With PBEsol+D3, we obtain for hexagonal GaTe (P63/mmc) a V/N of 29.0 Å3/atom. In experiments on GaTe (C2/m), the volume is 29.94 Å³/atom (diffraction). Calculations on Ag2S (Cmcm) (-1.2% (100) biaxial strain) with DFT (PBE) yield a V/N of 20.7 Å3/atom. In the lab, unstrained Ag2S (P21/c) shows a volume of 17.97 Å³/atom (diffraction).